Relaxed structures from a DFT study of interstitial N in PbZrO3 (Pbam)

They can include metastable forms and reference structures, such as a clean host or a free molecule. Learned potentials proposed many of the starting structures, and made any amorphous part.

A periodic cell (NO48Pb16Zr16, charge +3), relaxed in r2SCAN with forces of up to 0.33 eV/Å left:
81
Lattice="-5.9157 0 8.2202 5.9157 0 8.2202 0 11.8259 0" pbc="T T T"
O -0.298 9.14 1.901
O 0.238 2.585 2.04
Zr -1.421 7.371 2.061
O 0.218 0.448 2.234
N 0.956 1.504 2.174
O -0.048 5.841 2.152
O -1.495 1.725 4.048
O 1.625 4.09 4.124
Pb -1.816 4.479 4.084
O -1.622 7.766 4.11
O 1.267 10.117 4.087
Pb 1.804 7.412 4.239
Pb -1.167 10.127 4.222
Pb 1.577 1.577 4.733
O -2.922 5.883 5.798
O 2.99 5.873 5.832
O 0.038 0.043 5.929
O 0.038 5.977 5.98
O 2.929 0.032 6.083
Zr -1.504 1.44 6.052
Zr 1.39 4.506 6.186
Zr -1.446 7.36 6.197
O -0.242 9.056 6.246
Zr 1.519 10.336 6.193
O -2.989 11.823 6.21
Zr 4.444 1.454 6.296
O 0.18 2.816 6.337
O 3.079 3.041 6.271
O 2.739 8.696 6.343
O -3.129 8.73 6.411
O -2.836 3.007 6.456
Pb -4.407 1.321 7.708
O -1.251 1.196 8.233
Pb -1.752 4.267 8.198
Pb 4.134 4.493 8.182
O -4.136 4.785 8.235
O 1.775 4.805 8.225
O -1.767 7.056 8.236
O 4.106 7.062 8.23
Pb -4.185 7.375 8.157
Pb 1.73 7.43 8.232
Pb 4.693 10.29 8.197
Pb -1.298 10.376 8.192
O 1.141 10.556 8.224
O 4.678 1.241 8.312
Pb 1.07 1.427 8.342
O -4.76 10.67 8.266
O -2.783 3.122 10.033
O 3.092 3.161 10.036
O 0.126 2.847 10.114
O -3.206 8.647 10.055
O 2.684 8.643 10.104
O -0.339 9.108 10.164
Zr -1.626 1.45 10.296
Zr 4.062 1.472 10.271
Zr 1.375 4.463 10.293
Zr -4.35 4.567 10.329
Zr -1.431 7.367 10.282
Zr -4.325 10.235 10.257
Zr 1.47 10.289 10.278
O 2.915 11.727 10.345
O 0.082 6.027 10.449
O -2.803 11.598 10.393
O 0.042 0.076 10.555
O -2.946 5.927 10.692
O 2.986 5.905 10.674
Pb 1.767 7.345 12.244
Pb -1.245 10.339 12.17
Pb 1.056 1.507 12.265
O 1.631 4.112 12.33
O -1.655 7.782 12.348
O 1.286 10.04 12.348
O -1.404 1.722 12.359
Pb -1.754 4.347 12.489
O 0.094 0.094 14.218
O -0.003 5.916 14.278
Zr 1.429 4.46 14.387
Zr -1.412 7.39 14.371
Zr 1.494 10.274 14.361
O 0.136 2.872 14.535
O -0.174 8.989 14.698

A periodic cell (NO48Pb16Zr16, charge +2, atomic moments summing to 0.8 μB), relaxed in r2SCAN with forces of up to 0.20 eV/Å left:
81
Lattice="-5.9157 0 8.2202 5.9157 0 8.2202 0 11.8259 0" pbc="T T T"
O -0.168 8.977 1.827
O 0.248 2.751 1.936
Zr -1.39 7.306 2.012
O -0.017 5.842 2.2
O 0.005 11.78 2.253
Pb -1.424 10.251 3.567
Pb 1.158 1.631 3.96
Pb -1.803 4.408 3.989
O -1.275 1.692 4.099
O 1.635 4.018 4.086
Pb 1.815 7.339 4.119
O -1.63 7.711 4.066
O 1.474 10.033 4.111
O -2.93 5.856 5.732
O 2.956 5.871 5.753
O -0.228 11.394 5.935
O -3.145 0.216 6.004
O 0.049 5.95 6.025
O 2.967 0.038 6.06
Zr 4.419 1.482 6.14
Zr 1.425 4.423 6.137
Zr -1.527 7.263 6.104
Zr -4.284 10.335 6.133
N -1.041 10.296 6.133
Zr 1.74 10.322 6.134
Zr -1.566 1.524 6.153
O -0.253 9.156 6.215
O 0.284 2.673 6.312
O 3.207 3.122 6.343
O -2.714 3.121 6.367
O -3.173 8.635 6.372
O 2.774 8.644 6.354
Pb 4.83 10.326 8.101
O -1.171 1.123 8.17
O 4.771 1.208 8.188
Pb -4.633 1.433 8.218
Pb 1.215 1.496 8.216
Pb -1.728 4.403 8.246
Pb 4.174 4.362 8.188
O -4.136 4.737 8.183
O 1.804 4.74 8.188
O -1.773 7.011 8.187
O 4.132 7.018 8.19
Pb 1.763 7.368 8.241
Pb -4.163 7.496 8.22
O -4.662 10.602 8.18
O 1.241 10.553 8.15
Pb -1.399 10.454 8.671
O 0.175 2.813 9.94
O -2.779 3.066 10.013
O 3.172 3.082 10.042
O -3.091 8.749 9.99
O 2.813 8.715 10.111
O -0.105 8.898 10.137
Zr 4.401 1.458 10.225
Zr -4.467 4.444 10.227
Zr 1.518 10.344 10.166
Zr -1.487 1.515 10.285
Zr 1.42 4.405 10.262
Zr -1.421 7.334 10.251
Zr -4.372 10.357 10.331
O -2.927 11.819 10.255
O 3.01 11.761 10.348
O 0.004 5.866 10.372
O -0.058 11.715 10.455
O -2.967 5.886 10.629
O 2.953 5.897 10.585
Pb 1.779 7.445 12.183
O -1.312 1.768 12.302
O 1.666 4.02 12.293
O -1.636 7.69 12.31
O 1.418 10.045 12.295
Pb -1.778 4.462 12.366
Pb -1.054 10.291 12.38
Pb 1.233 1.44 12.478
O -0.034 11.73 14.061
O -0.042 5.814 14.201
Zr 1.441 4.43 14.352
Zr -1.39 7.334 14.352
O 0.312 2.708 14.484
O -0.152 8.966 14.522

A periodic cell (NO48Pb16Zr16, charge +1, atomic moments summing to 1.5 μB), relaxed in r2SCAN with forces of up to 0.37 eV/Å left:
81
Lattice="-5.9157 0 8.2202 5.9157 0 8.2202 0 11.8259 0" pbc="T T T"
O -0.242 9.048 1.826
O 0.33 2.67 1.873
N -0.512 5.337 2.13
O 0.354 6.295 2.166
O -0.042 11.786 2.463
Pb 1.182 1.41 4.03
O -1.328 1.845 4.125
O 1.584 4.063 4.103
O -1.61 7.724 4.107
O 1.319 9.973 4.128
Pb -1.162 10.389 4.124
Pb -1.869 4.3 4.182
Pb 1.871 7.438 4.203
O 3.002 5.858 5.825
O 0.002 11.815 5.791
O -2.997 5.927 5.854
O -2.959 0.001 6.026
O 3.009 11.746 6.029
Zr 4.366 1.455 6.148
Zr 1.433 4.406 6.131
O 0.019 5.915 6.085
Zr -1.425 7.372 6.14
Zr -1.516 1.439 6.185
Zr -4.364 10.353 6.151
Zr 1.524 10.361 6.188
O 3.073 3.015 6.398
O -2.772 3.087 6.401
O -3.119 8.741 6.405
O 2.742 8.681 6.391
O -0.171 8.973 6.445
O 0.121 2.865 6.473
Pb -1.634 4.406 8.124
O -1.159 1.095 8.229
O 4.739 1.151 8.227
Pb -4.69 1.434 8.18
Pb 1.226 1.538 8.212
Pb 4.134 4.359 8.151
O -4.165 4.776 8.245
O 1.773 4.751 8.228
O -1.771 7.037 8.228
O 4.151 6.997 8.245
Pb -4.132 7.443 8.179
Pb 1.644 7.397 8.168
Pb -1.219 10.245 8.227
Pb 4.702 10.344 8.2
O -4.735 10.675 8.224
O 1.151 10.719 8.223
O 2.779 8.837 9.922
O -2.688 3.055 9.974
O -0.153 8.946 10.004
O 0.242 2.763 10.066
O 3.24 3.184 10.114
O -3.163 8.692 10.074
Zr -1.503 1.39 10.283
Zr 4.392 1.465 10.276
Zr -4.247 4.254 10.265
Zr 1.427 4.445 10.281
Zr -1.429 7.36 10.288
Zr 4.263 7.565 10.271
Zr -4.404 10.318 10.285
Zr 1.489 10.399 10.292
O -3.034 0.033 10.427
O 2.915 0.053 10.418
O -0.055 5.843 10.465
O -2.904 5.845 10.698
O 2.815 6.035 10.658
O -0.045 11.771 10.67
O -1.334 1.811 12.328
O 1.333 9.974 12.331
Pb 1.148 1.504 12.355
O 1.614 4.079 12.354
Pb -1.673 4.529 12.375
Pb 1.692 7.281 12.444
O -1.608 7.72 12.358
Pb -1.161 10.323 12.426
O 0.002 11.807 14.038
O 0.008 5.905 14.196
Zr 1.419 4.409 14.436
Zr -1.423 7.374 14.438
O 0.168 2.804 14.592
O -0.191 9.001 14.605

A periodic cell (NO48Pb16Zr16, charge +1, atomic moments summing to 1.5 μB), relaxed in r2SCAN:
81
Lattice="-5.9157 0 8.2202 5.9157 0 8.2202 0 11.8259 0" pbc="T T T"
O 0.185 2.829 1.796
O -0.189 9.008 1.879
Zr -1.461 7.379 2.03
Zr -1.51 1.55 2.104
Zr 1.398 4.459 2.071
O 0 5.944 2.192
O 0.006 11.813 2.345
Pb 1.722 7.474 3.911
Pb 1.22 1.45 4.146
O -1.249 1.858 4.117
O 1.595 4.048 4.11
O -1.655 7.742 4.106
O 1.381 10.006 4.104
Pb -1.812 4.506 4.182
Pb -1.101 10.335 4.156
O 0.053 0.01 5.789
O 2.887 5.848 5.779
O -3.003 5.955 5.821
O -2.846 0.052 6.003
O -0.098 5.842 6.031
O 3.007 11.814 5.984
Zr 4.275 7.203 6.13
Zr -4.235 10.514 6.147
Zr -1.456 1.54 6.176
Zr 4.406 1.472 6.176
Zr 1.38 4.44 6.169
Zr -1.42 7.41 6.168
Zr 1.582 10.359 6.172
O 0.242 2.775 6.436
O 3.147 3.071 6.365
O -2.712 3.15 6.354
O -3.155 8.749 6.415
O -0.171 9.023 6.352
O 2.808 8.731 6.472
O -1.16 1.129 8.229
O 4.757 1.204 8.225
Pb -4.695 1.593 8.233
Pb -1.752 4.436 8.243
Pb 4.152 4.367 8.216
O -4.143 4.695 8.223
O 1.763 4.743 8.222
O 3.996 6.87 8.243
O -1.719 7.089 8.235
Pb -1.152 10.331 8.213
O -4.656 10.712 8.2
O 1.186 10.69 8.214
Pb 1.27 1.539 8.274
Pb -4.096 7.392 8.272
Pb 1.697 7.476 8.271
Pb 4.558 10.524 8.569
O 2.814 8.789 9.94
O 0.19 2.824 10.06
O -2.771 3.09 10.098
O 3.119 3.097 10.068
O -3.182 8.69 10.096
O -0.17 9.03 10.106
Zr -4.369 10.387 10.238
Zr -1.512 1.492 10.252
Zr 1.424 4.478 10.289
Zr -1.393 7.393 10.317
Zr 1.544 10.385 10.322
O 3.036 11.816 10.293
O -0.027 5.902 10.431
O -2.871 11.769 10.486
O 0.027 0.015 10.646
O -2.97 5.904 10.589
O 2.915 5.947 10.691
Pb -1.243 10.518 12.245
O -1.286 1.815 12.329
O 1.602 4.087 12.343
Pb -1.839 4.358 12.261
O -1.728 7.706 12.34
O 1.532 10.067 12.331
Pb 1.158 1.57 12.35
Pb 1.814 7.438 12.402
O 0.029 11.79 14.007
O -0.046 8.931 14.17
O -0.064 5.892 14.272
Zr 1.398 4.476 14.385
O 0.245 2.774 14.578
N -0.193 8.717 15.427

A periodic cell (NO48Pb16Zr16, atomic moments summing to 0.8 μB), relaxed in r2SCAN with forces of up to 0.24 eV/Å left:
81
Lattice="-5.9157 0 8.2202 5.9157 0 8.2202 0 11.8259 0" pbc="T T T"
O 0.154 2.898 1.745
O -0.234 9.049 1.856
Zr 1.438 4.475 2.037
Zr -1.42 7.384 2.027
O 0.053 5.977 2.178
O 0.029 0.041 2.405
Pb 1.799 7.435 4.018
Pb -1.124 10.351 3.996
Pb 1.193 1.516 4.114
O -1.184 1.978 4.063
O 1.639 4.07 4.083
Pb -1.779 4.497 4.126
O -1.64 7.732 4.09
O 1.379 10.014 4.084
N -2.971 0.043 5.305
O -2.969 5.942 5.818
O 2.941 5.938 5.758
O -0.045 11.795 5.779
O 2.923 0.053 6.028
O -0.041 5.891 6.002
Zr -1.445 1.532 6.129
Zr 4.383 1.476 6.143
Zr 1.433 4.489 6.14
Zr -1.424 7.407 6.136
Zr 1.534 10.375 6.133
O 0.252 2.799 6.344
O -2.745 3.106 6.358
O 3.181 3.141 6.367
O -3.117 8.796 6.367
O 2.786 8.764 6.39
O -0.139 8.98 6.415
O -2.982 0.042 6.68
O 4.713 1.149 8.214
O -1.076 1.226 8.213
Pb -4.745 1.585 8.238
Pb 1.252 1.555 8.238
Pb -1.764 4.405 8.193
Pb 4.172 4.388 8.218
O -4.128 4.796 8.196
O 1.773 4.775 8.192
O -1.789 7.076 8.198
O 4.143 7.085 8.193
Pb -4.156 7.477 8.176
Pb 1.744 7.476 8.191
Pb -1.169 10.31 8.209
Pb 4.679 10.309 8.212
O -4.823 10.609 8.215
O 1.208 10.704 8.216
O -2.8 3.08 9.987
O 3.117 3.078 10.006
O -3.189 8.707 10.046
O 2.738 8.72 10.048
O -0.22 9.037 10.002
O 0.184 2.864 10.061
Zr -1.527 1.494 10.233
Zr -1.422 7.385 10.246
Zr -4.377 10.388 10.232
Zr 4.397 1.504 10.285
Zr 1.435 4.474 10.259
Zr 1.535 10.378 10.276
O -2.906 11.799 10.309
O 0.044 5.975 10.392
O 2.994 11.816 10.486
O 0.026 0.03 10.639
O -2.924 5.905 10.626
O 2.992 5.905 10.596
Pb -1.177 10.355 12.245
Pb 1.12 1.538 12.266
O -1.388 1.842 12.306
O 1.648 4.13 12.314
Pb -1.799 4.45 12.342
Pb 1.784 7.396 12.265
O -1.638 7.78 12.299
O 1.202 9.879 12.278
O 0.008 0.024 13.994
O -0.038 5.903 14.216
Zr 1.452 10.325 14.341
Zr 1.421 4.478 14.36
Zr -1.445 7.391 14.35
O 0.199 2.833 14.607
O -0.189 9.001 14.588

A periodic cell (NO48Pb16Zr16, atomic moments summing to 0.8 μB), relaxed in r2SCAN with forces of up to 0.24 eV/Å left:
81
Lattice="-5.9157 0 8.2202 5.9157 0 8.2202 0 11.8259 0" pbc="T T T"
O -0.12 8.893 1.575
O 0.283 2.718 1.886
Zr 1.435 4.409 2.019
Zr -1.409 7.373 2.03
O -0.046 5.831 2.183
O -0.064 11.72 2.487
Pb 1.16 1.452 4.065
O -1.319 1.823 4.089
O 1.669 4.119 4.087
Pb -1.792 4.421 4.06
Pb 1.788 7.131 4.11
O -1.582 7.77 4.089
N 1.074 9.618 4.084
Pb -1.383 10.458 4.118
O 2.1 10.544 4.091
O -0.046 11.732 5.691
O -2.967 5.931 5.764
O 2.909 5.951 5.82
O -0.004 5.868 5.993
O -2.951 11.823 5.98
Zr -1.511 1.468 6.141
Zr -4.375 10.35 6.148
Zr 4.378 1.422 6.18
Zr 1.436 4.403 6.159
Zr -1.402 7.368 6.155
Zr 1.489 10.338 6.217
O 2.86 0.11 6.308
O 0.254 2.743 6.31
O -2.732 3.095 6.349
O 3.214 3.146 6.321
O -3.107 8.754 6.416
O 2.831 8.804 6.487
O -0.155 8.928 6.583
Pb 4.642 10.235 8.131
O -1.122 1.198 8.173
O 4.797 1.206 8.23
Pb -4.638 1.472 8.207
Pb 1.272 1.464 8.189
Pb -1.722 4.384 8.197
Pb 4.196 4.378 8.198
O -4.126 4.69 8.191
O 1.794 4.687 8.206
O -1.765 6.982 8.207
O 4.147 6.971 8.191
Pb -4.162 7.427 8.23
Pb 1.762 7.426 8.197
O -4.76 10.742 8.163
O 1.152 10.736 8.236
Pb -1.268 10.242 8.28
O -3.057 8.835 9.905
O 2.843 8.789 9.947
O -0.145 8.949 10.037
O -3.102 0.159 10.101
O 0.226 2.775 10.134
O 3.213 3.125 10.068
O -2.683 3.167 10.073
Zr -1.542 1.427 10.219
Zr -4.428 10.337 10.18
Zr 4.401 1.46 10.257
Zr 1.427 4.425 10.258
Zr -1.424 7.338 10.267
Zr 1.541 10.345 10.254
O 2.921 0.04 10.415
O -0.038 5.852 10.391
O -3.05 5.99 10.559
O 2.918 5.956 10.631
O -0.061 11.77 10.609
Pb 1.117 1.485 12.284
O -1.426 1.763 12.309
O 1.665 4.077 12.305
Pb -1.789 4.245 12.326
Pb 1.83 7.309 12.346
O -1.681 7.73 12.31
O 1.383 9.999 12.309
Pb -1.09 10.266 12.324
O -0.038 11.788 14.008
O 0.005 5.89 14.213
Zr 1.433 4.413 14.356
Zr -1.421 7.338 14.36
O 0.193 2.805 14.486
O -0.17 8.972 14.573

A periodic cell (NO48Pb16Zr16, charge -1), relaxed in r2SCAN with forces of up to 0.36 eV/Å left:
81
Lattice="-5.9157 0 8.2202 5.9157 0 8.2202 0 11.8259 0" pbc="T T T"
O 0.191 2.835 1.842
O -0.207 9.029 1.873
Zr 1.437 4.45 2.066
Zr -1.416 7.368 2.073
O 0.013 5.919 2.221
O 0.04 0.045 2.45
Pb 1.272 1.419 4.089
O -1.494 1.821 4.127
O 1.682 4.146 4.118
Pb -1.794 4.417 4.109
Pb 1.816 7.353 4.146
O -1.628 7.775 4.13
Pb -1.153 10.308 4.13
O 1.23 9.876 4.151
O 0.028 0.005 5.807
O -2.918 5.898 5.8
O 2.995 5.902 5.869
O 2.98 11.818 5.912
O 0.051 5.952 6.029
Zr -1.501 1.464 6.173
Zr 4.41 1.468 6.157
Zr 1.437 4.444 6.165
Zr -1.407 7.372 6.191
Zr -4.383 10.363 6.182
Zr 1.541 10.354 6.165
O -2.925 11.81 6.191
O 0.147 2.897 6.442
O 3.133 3.068 6.421
O -3.141 8.718 6.426
O 2.784 8.726 6.39
O -0.176 8.997 6.4
O -2.78 3.073 6.46
O 4.721 1.14 8.215
O -1.062 1.189 8.227
Pb -4.709 1.508 8.197
Pb 1.233 1.55 8.212
Pb -1.733 4.341 8.238
Pb 4.184 4.362 8.197
O -4.121 4.783 8.235
O 1.791 4.777 8.239
O -1.758 7.066 8.236
O 4.161 7.077 8.238
Pb 1.771 7.441 8.209
Pb -1.186 10.334 8.203
Pb 4.713 10.274 8.226
O -4.825 10.634 8.225
O 1.222 10.675 8.216
Pb -4.145 7.465 8.252
O -2.955 0.011 9.677
O 3.179 3.12 10.035
O 2.78 8.719 10.042
O 0.236 2.806 10.082
O -2.75 3.078 10.067
O -3.117 8.767 10.061
O -0.165 9.01 10.082
Zr -1.492 1.458 10.318
Zr 4.395 1.469 10.299
Zr 1.449 4.459 10.288
Zr -1.401 7.382 10.29
Zr -4.39 10.361 10.315
Zr 1.558 10.352 10.296
O 2.971 0.005 10.366
O 0.018 5.908 10.437
O -2.942 5.923 10.605
O 2.975 5.916 10.682
O 0.006 11.803 10.665
N -2.941 0.003 11.159
Pb 1.187 1.494 12.327
O 1.672 4.053 12.347
Pb -1.774 4.474 12.321
O -1.635 7.694 12.341
O 1.503 10.013 12.348
Pb -1.217 10.389 12.304
O -1.201 1.963 12.369
Pb 1.83 7.411 12.372
O 0.033 0.025 14.024
O 0.047 5.931 14.245
Zr 1.448 4.448 14.406
Zr -1.39 7.375 14.388
O 0.166 2.875 14.645
O -0.15 8.974 14.637

A periodic cell (NO48Pb16Zr16, charge -1), relaxed in r2SCAN with forces of up to 0.16 eV/Å left:
81
Lattice="-5.9157 0 8.2202 5.9157 0 8.2202 0 11.8259 0" pbc="T T T"
O 0.195 2.829 1.818
O -0.192 9.016 1.793
Zr 1.414 4.462 2.028
Zr -1.434 7.391 2.038
O -0.015 5.922 2.167
O 0.026 0.044 2.412
Pb 1.153 1.503 4.135
O -1.404 1.839 4.092
O 1.652 4.153 4.083
Pb -1.807 4.456 4.112
Pb 1.802 7.381 4.092
O -1.64 7.776 4.088
O 1.258 9.919 4.104
Pb -1.131 10.332 4.117
O 0.004 0.017 5.75
O -2.955 5.927 5.743
O 2.947 5.944 5.824
O 2.957 0.018 5.95
O -0.018 5.917 6.006
O -2.954 0.01 6.128
Zr -1.528 1.482 6.146
Zr 4.399 1.484 6.14
Zr 1.427 4.473 6.135
Zr -4.387 10.368 6.146
Zr 1.52 10.368 6.144
Zr -1.417 7.406 6.157
O 0.196 2.853 6.337
O -0.158 8.982 6.323
O -2.758 3.121 6.376
O 3.134 3.1 6.38
O -3.158 8.731 6.385
O 2.785 8.76 6.389
O -1.068 1.228 8.168
O 4.714 1.15 8.196
Pb 1.246 1.556 8.174
Pb -1.741 4.398 8.205
Pb 4.173 4.372 8.181
O -4.123 4.787 8.199
O 1.779 4.778 8.201
O -1.781 7.048 8.198
O 4.142 7.069 8.199
Pb -4.162 7.457 8.225
Pb 1.759 7.466 8.177
Pb 4.671 10.282 8.178
O -4.852 10.646 8.163
O 1.2 10.711 8.194
Pb -4.655 1.44 8.256
Pb -1.278 10.405 8.286
N -2.963 0.022 9.681
O 0.219 2.817 10.027
O 3.162 3.121 10.005
O -3.131 8.769 10.013
O 2.784 8.758 9.983
O -0.18 9.017 10.04
O -2.735 3.14 10.071
Zr -1.511 1.47 10.267
Zr 4.38 1.477 10.26
Zr 1.436 4.466 10.252
Zr -1.421 7.396 10.254
Zr -4.403 10.381 10.267
Zr 1.539 10.368 10.256
O 2.945 0.027 10.371
O -0.028 5.892 10.39
O 2.944 5.94 10.639
O -2.982 5.955 10.572
O -0.029 11.812 10.632
O -2.958 0.023 11.178
Pb 1.148 1.498 12.307
O -1.243 1.948 12.328
O 1.639 4.077 12.306
Pb -1.798 4.431 12.255
O -1.654 7.713 12.305
O 1.403 10.022 12.311
Pb 1.809 7.374 12.359
Pb -1.153 10.34 12.36
O 0 0.019 13.971
O 0.037 5.946 14.225
Zr 1.423 4.436 14.374
Zr -1.415 7.367 14.354
O 0.147 2.884 14.569
O -0.203 9.012 14.553

A periodic cell (NO48Pb16Zr16, charge -1), relaxed in r2SCAN with forces of up to 0.14 eV/Å left:
81
Lattice="-5.9157 0 8.2202 5.9157 0 8.2202 0 11.8259 0" pbc="T T T"
O 0.209 2.817 1.832
O -0.174 9.002 1.78
Zr 1.417 4.468 2.029
Zr -1.435 7.398 2.039
O -0.032 5.905 2.167
O 0.019 0.034 2.405
Pb 1.145 1.521 4.114
O -1.408 1.83 4.091
O 1.653 4.149 4.084
Pb -1.814 4.469 4.073
Pb 1.804 7.413 4.12
O -1.632 7.773 4.086
O 1.256 9.915 4.103
Pb -1.136 10.326 4.172
O -2.926 5.904 5.744
O 0.027 0.031 5.755
O 2.992 5.897 5.82
O 3.001 11.801 5.946
O 0.026 5.958 6.012
Zr -1.53 1.491 6.145
Zr 4.408 1.491 6.137
Zr 1.426 4.471 6.135
Zr -4.385 10.374 6.146
Zr 1.526 10.376 6.147
O -2.917 11.8 6.134
Zr -1.417 7.404 6.158
O 0.17 2.871 6.343
O -0.194 9.017 6.301
O -2.79 3.088 6.408
O 3.104 3.066 6.394
O -3.189 8.703 6.364
O 2.745 8.717 6.357
O 4.714 1.145 8.195
O -1.061 1.206 8.165
Pb 1.25 1.563 8.169
Pb -1.747 4.398 8.208
Pb 4.166 4.372 8.17
O -4.128 4.803 8.197
O 1.777 4.783 8.202
O -1.785 7.058 8.197
O 4.138 7.071 8.198
Pb -4.173 7.46 8.234
Pb 1.754 7.468 8.195
Pb 4.672 10.287 8.185
O -4.85 10.643 8.16
O 1.208 10.699 8.191
Pb -4.643 1.45 8.272
Pb -1.276 10.419 8.291
N -2.977 0.03 9.681
O 0.229 2.803 10.029
O -2.744 3.127 10.044
O 3.173 3.129 10.009
O -3.126 8.77 10.025
O 2.796 8.765 9.982
O -0.161 8.997 10.034
Zr -1.514 1.475 10.262
Zr 4.378 1.471 10.254
Zr 1.431 4.47 10.252
Zr -1.423 7.404 10.256
Zr -4.407 10.376 10.268
Zr 1.534 10.36 10.261
O 2.919 0.048 10.365
O -0.035 5.886 10.386
O -2.974 5.942 10.57
O 2.942 5.938 10.635
O -0.042 11.8 10.624
O -2.97 0.036 11.173
Pb 1.149 1.51 12.289
O -1.244 1.938 12.319
O 1.641 4.075 12.303
Pb -1.796 4.459 12.254
O -1.65 7.706 12.309
O 1.405 10.02 12.312
Pb 1.811 7.386 12.392
Pb -1.167 10.354 12.38
O 0.021 0.029 13.965
O 0.074 5.983 14.218
Zr 1.427 4.432 14.369
Zr -1.413 7.369 14.363
O -0.225 9.032 14.547
O 0.114 2.917 14.57

A periodic cell (NO96Pb32Zr32, charge -3), relaxed in r2SCAN:
161
Lattice="0 11.8259 -8.2202 0 -11.8259 -8.2202 -11.8314 0 -8.2202" pbc="T T T"
O -9.024 0.123 -22.487
N -11.511 2.573 -22.468
Pb -10.486 1.695 -20.678
O -10.563 -1.807 -20.553
O -10.118 4.081 -20.571
O -5.913 -0.009 -18.905
O -11.823 5.906 -18.669
O -11.77 -5.888 -18.6
Zr -10.307 -1.44 -18.504
O -8.779 -0.103 -18.529
Zr -7.448 1.471 -18.499
Zr -10.407 4.446 -18.517
O -9.105 -3.13 -18.362
O -5.708 2.762 -18.382
Zr -10.391 -7.412 -18.271
O -6.154 -2.752 -18.325
O -11.686 2.833 -18.314
O -8.714 3.053 -18.216
O -11.34 -8.036 -16.486
Pb -7.448 -7.417 -16.434
O -9.528 -6.574 -16.445
O -7.581 -4.578 -16.444
Pb -10.076 -4.305 -16.435
Pb -7.139 -1.534 -16.417
O -10.645 -1.158 -16.433
O -4.769 -1.127 -16.449
O -7.052 1.165 -16.437
Pb -10.628 1.546 -16.432
Pb -4.65 1.466 -16.395
Pb -7.704 4.391 -16.438
O -10.084 4.715 -16.438
O -7.683 7.004 -16.438
Pb -10.103 7.494 -16.411
O -10.639 10.586 -16.437
Pb -10.655 -10.252 -16.249
O -8.611 -8.68 -14.733
O -3.046 -3.009 -14.666
O -8.998 8.789 -14.668
Zr -10.408 -7.405 -14.625
O -6.057 -2.846 -14.6
O -8.673 3.097 -14.646
O -2.753 3.123 -14.619
O -9.047 -3.077 -14.548
O -5.665 2.714 -14.504
O -11.626 2.769 -14.53
Zr -4.466 -7.403 -14.377
Zr -7.327 -4.436 -14.367
Zr -10.317 -1.455 -14.353
Zr -4.384 -1.487 -14.363
Zr -7.457 1.457 -14.368
Zr -4.517 4.432 -14.385
Zr -7.342 7.366 -14.369
Zr -10.306 10.34 -14.367
O -5.967 -5.978 -14.258
O -11.83 -5.939 -14.298
O -8.897 0.001 -14.303
O -3.151 0.114 -14.29
Zr -1.495 1.493 -14.348
Zr -10.409 4.44 -14.348
O -0.25 -0.279 -14.169
O -5.941 5.876 -14.19
O -3.043 -5.853 -14.034
O -6 -0.064 -13.995
O -8.897 5.927 -14.034
O -2.973 5.892 -14.031
O -8.873 -5.889 -13.937
Pb -7.744 -7.358 -12.407
Pb -10.041 -4.485 -12.377
Pb -4.638 1.47 -12.414
Pb -1.783 4.424 -12.421
Pb -4.708 -10.344 -12.289
O -7.365 -10.047 -12.347
O -4.237 -7.766 -12.338
Pb -4.118 -4.504 -12.256
O -7.52 -4.071 -12.309
O -1.627 -4.098 -12.32
O -10.533 -1.849 -12.318
O -4.577 -1.824 -12.319
Pb -7.108 -1.427 -12.325
Pb -1.18 -1.427 -12.268
O -1.67 1.67 -12.289
O -7.389 1.798 -12.32
O -4.234 4.014 -12.324
O -10.114 4.089 -12.307
Pb -7.757 4.43 -12.291
Pb -4.102 7.367 -12.288
O -7.506 7.758 -12.345
O -4.604 9.982 -12.335
Pb -1.777 -7.551 -12.195
Pb -10.572 1.617 -12.233
Pb -10.047 7.324 -12.206
Pb -7.092 10.37 -12.223
O -8.839 5.92 -10.711
O -2.936 5.864 -10.688
O -8.868 -5.926 -10.639
O -2.98 -5.91 -10.607
O -0.084 -0.079 -10.561
O -5.974 -0.049 -10.647
O -11.674 2.764 -10.551
O -5.899 -5.897 -10.49
O -8.9 0.004 -10.454
O -5.869 5.937 -10.418
Zr -4.528 -7.399 -10.259
Zr -7.351 -4.456 -10.273
Zr -1.405 -4.454 -10.265
Zr -10.312 -1.463 -10.262
Zr -4.406 -1.475 -10.268
O -3.026 0.015 -10.285
Zr -7.444 1.453 -10.268
Zr -1.536 1.455 -10.276
Zr -4.466 4.41 -10.283
Zr -7.319 7.38 -10.282
Zr -1.414 7.369 -10.27
Zr -4.376 10.347 -10.274
O -2.743 -8.693 -10.09
O -5.724 2.797 -10.081
O -3.192 8.677 -10.073
O -9.044 -3.076 -10.004
O -3.16 -3.099 -10.04
O -6.083 -2.864 -9.959
O -0.186 -2.84 -10.035
O -8.679 3.108 -9.952
O -0.187 8.966 -10.028
O -2.804 3.061 -9.934
O -1.24 -10.593 -8.238
Pb -1.749 -7.4 -8.206
O -4.39 -7.151 -8.217
O -1.766 -4.692 -8.218
Pb -4.183 -4.36 -8.214
Pb -7.145 -1.562 -8.21
Pb -1.2 -1.514 -8.231
O -4.765 -1.121 -8.216
O -7.071 1.119 -8.223
O -1.15 1.152 -8.206
Pb -4.646 1.46 -8.236
Pb -1.725 4.355 -8.225
O -4.143 4.806 -8.224
O -1.795 7.009 -8.224
Pb -4.151 7.39 -8.167
Pb -1.183 10.296 -8.067
O -6.049 -2.901 -6.503
O -2.759 3.11 -6.47
O -0.08 8.832 -6.485
O -3.144 -3.092 -6.407
O -0.168 -2.851 -6.398
O -5.69 2.767 -6.353
Zr -1.414 -4.436 -6.168
Zr -4.414 -1.488 -6.157
Zr -7.424 1.445 -6.181
Zr -1.552 1.437 -6.155
O -3.051 0.031 -6.114
Zr -1.425 7.332 -6.133
O -0.051 5.832 -6.006
O -6.003 -0.076 -5.805
O -0.088 -0.07 -5.806
O -1.633 -4.12 -4.115
Pb -1.151 -1.448 -4.087
O -1.641 1.756 -4.148
O -0.061 -0.05 -2.451
O -3.013 0.018 -2.206
Zr -1.513 1.446 -2.059
